At the EAM (force field) level, L12 TiCo<sub>3</sub> shows an isotropic shear modulus μ (Hill approximation) of 56.26 GPa, a VRH-averaged elastic modulus E of 150.6 GPa, an elastic stiffness constant C<sub>11</sub> of 192.0 GPa, an elastic stiffness constant C<sub>12</sub> of 137.0 GPa and an elastic stiffness constant C<sub>44</sub> of 90.52 GPa.

At the PBEsol level, Al<sub>4</sub>HfNbC<sub>5</sub> [R3m, rhombohedral] shows a theoretical density of 5.810 g/cm^3, an average distance from each atom to its closest neighbor of 2.052 Å, a lattice parameter along the a axis of 3.280 Å, a cell parameter along the c axis of 40.43 Å and an average Nb-site bond length (6 nearest neighbors) of 2.292 Å.

According to PET-OMat-S (machine-learned potential), MnCo<sub>4</sub>Ni<sub>3</sub> [P-4m2, tetragonal] (biaxially strained by -1.5% in the (100) plane) has a volume per atom of 10.9 Å3/atom.

When unstrained TiS (R-3m) is measured, the volume is 14.86 Å³/atom (diffraction). At the GFN1-xTB (tight binding) level, TiS (titanium(II) sulfide) [P-6m2, hexagonal] (-2% strain applied along the [0001] axis) shows a volume per atom of 15.6 Å3/atom.

At the PW91 level, fcc iridium [Fm-3m, cubic] shows a mean density of states in a window of roughly ±0.2 eV centred on E<sub>F</sub> of 0.964 states/eV per atom and an average Fermi velocity of 7.590 10⁵ m/s.

At the B3LYP level, SiS<sub>2</sub> (silicon disulfide) [P2<sub>1</sub>/c, monoclinic] (biaxially strained by +1% in the (100) plane) shows a calculated E<sub>gap</sub> of 4.49 eV.

At the rev-vdW-DF2 level, 1T-platinum diselenide [P-3m1, trigonal] (biaxially strained by -2% in the (0001) plane) shows a frequency of the lowest Γ-point optical mode (negative values denote imaginary frequencies) of 167.2 cm⁻¹.

At the RPBE+D3 level, ordered ZnS<sub>0.5</sub>Te<sub>0.5</sub> [P3m1, trigonal] ([1-100]–[11-20] shear strain: +3.38%) shows a calculated min. direct gap of 0.403 eV.